Computed values

orthorhombic Ta3VW2N6 [Pmm2, No. 25], +1.5% biaxial strain parallel to (001) / GGA-PBEsol / electronic density of states near the Fermi level (within about 0.4 eV): 0.350 states/eV per atom / E_strain: 11.27 meV per atom / average in-plane normal stress (+ tensile, − compressive): 11.80 GPa
orthorhombic Sb2Se3 [Pnma, No. 62] / PBE+D3(BJ) / average volume per atom: 26.3 Å³ per atom [experimental value: volume 26.92 Å³/atom (diffraction)]